Simulation summary

AlTiAs₂ (P3m1)
functional: r²SCAN+rVV10
volume per atom: 20.4 Å^3/atom

Mo₂MgO₄ (Fd-3m)
functional: r²SCAN+U
B_0: 158 GPa

V₂LiO₄ (Imma)
functional: r²SCAN+U
highest magnetic moment on any atom: 1.38 Bohr magnetons
magnetisation μ_0M: 0.50 T
energy advantage of parallel spin alignment over the best alternative arrangement: 5 meV per magnetic atom

PbSr₃PoTe₃ (Pm-3m)
functional: hybrid DFT (HSE06)
calculated band gap E_g: 1.86 eV

RhCo₂ (P6₃/mmc), (11-20)-oriented surface
functional: DFT (r2SCAN)
work function: 4.46 eV

BiNi₂Mn (P-3m1)
functional: r²SCAN+rVV10
calculated band gap E_g: 0.00 eV

monoclinic WO2 (P21/c)
functional: r²SCAN+rVV10
volume per atom: 11.0 Å^3/atom
observed: volume 11.09 Å³/atom (diffraction)

Y2ZrGeTe6 (C2/m)
functional: r²SCAN+rVV10
formation energy from the elements: -1.09 eV atom⁻¹

NiTa₄H₅ (Pbcm)
functional: a learned potential, on a structure that the potential relaxed and DFT didn't
volume after relaxation with a machine-learning interatomic potential instead of DFT: 9.40 Å^3/atom
MLFF formation energy E_form of the MLFF-optimised structure without DFT re-optimisation: -0.127 eV atom⁻¹
energy relative to competing phases from a machine-learning potential, on a geometry optimized with the potential but not with DFT: 65 meV/atom

KAlBi (P21/m)
functional: DFT (r2SCAN)
formation energy from the elements: -0.30 eV atom⁻¹

Cu₃Cs₂SbF₁₁ (Cm)
functional: r²SCAN+U
B_0: 37 GPa

TiSbCO₅ (C2/m)
functional: PET-MAD, harmonic, on a structure that the potential relaxed and DFT didn't
frequency of the softest zone-centre optic mode with a machine-learning interatomic potential (negative when imaginary): 35 cm⁻¹
ML-potential frequency of the top Gamma-point phonon excluding the LO shift: 1599 cm⁻¹
lowest vibrational wavenumber among modes that double the unit cell (machine-learned force field, negative when imaginary): 23 cm⁻¹
largest imaginary phonon frequency from a machine-learning potential (given as negative, 0 if none): 0 cm⁻¹
phonon ω_max (MLIP): 1664 cm⁻¹
⟨ω_ph⟩ (ML potential): 445 cm⁻¹

Li₂O (P-6)
functional: DFT (r2SCAN)
net spin moment: 0.00 Bohr magnetons per atom

AlFe₃Mg₇Ag₇O₃F₂₇ (P3)
functional: r²SCAN+U
remark: the magnetic order is undecided
highest magnetic moment on any atom: 3.86 Bohr magnetons
magnetisation μ_0M: 0.10 T
energy advantage of parallel spin alignment over the best alternative arrangement: -222 meV per magnetic atom

Zn₂Gd₂O₅ (P2/m)
functional: DFT (r2SCAN)
volume per atom: 13.6 Å^3/atom

hexagonal NiFeGe
functional: DFT (r2SCAN)
volume per atom: 12.1 Å^3/atom

NiSb₂Te₅ (R-3)
functional: r²SCAN+rVV10
formation energy from the elements: -0.13 eV atom⁻¹

Ti₂AlAgO₆ (P-3m1)
functional: DFT (r2SCAN)
volume per atom: 10.6 Å^3/atom

V₂PdS₄ (C2/m)
functional: DFT (r2SCAN)
highest magnetic moment on any atom: 1.41 Bohr magnetons
magnetisation μ_0M: 0.00 T
unsigned degree of spin polarisation at E_F: 0.00 %
energy advantage of parallel spin alignment over the best alternative arrangement: -28 meV per magnetic atom

ScSrO (P2/m)
functional: PET-OMat, harmonic, on a structure that the potential relaxed and DFT didn't
frequency of the softest zone-centre optic mode with a machine-learning interatomic potential (negative when imaginary): 9 cm⁻¹
ML-potential frequency of the top Gamma-point phonon excluding the LO shift: 474 cm⁻¹
lowest vibrational wavenumber among modes that double the unit cell (machine-learned force field, negative when imaginary): 5 cm⁻¹
largest imaginary phonon frequency from a machine-learning potential (given as negative, 0 if none): 0 cm⁻¹
phonon ω_max (MLIP): 475 cm⁻¹
⟨ω_ph⟩ (ML potential): 221 cm⁻¹

Mn2FeCo2 (R-3m)
functional: DFT (r2SCAN)
volume per atom: 12.1 Å^3/atom

CuPd₃Ni₂ (P4mm)
functional: DFT (r2SCAN)
remark: the magnetic order is undecided
net spin moment: 0.00 Bohr magnetons per atom

FeCaC₂ (Amm2), double counting: fixed, bands: r2scan, kelvin: 600
functional: r²SCAN+DMFT at 600 K with a fixed double counting, paramagnetic
paramagnetic DMFT band gap: 0.0 eV
maximum persistent local magnetic moment along one axis in the paramagnetic state (DMFT): 0.90 Bohr magnetons
largest DMFT instantaneous local moment m_inst along the spin quantisation axis: 1.93 Bohr magnetons

RhSc₃C₄ (Immm), (112)-oriented surface
functional: DFT (r2SCAN)
work function: 3.53 eV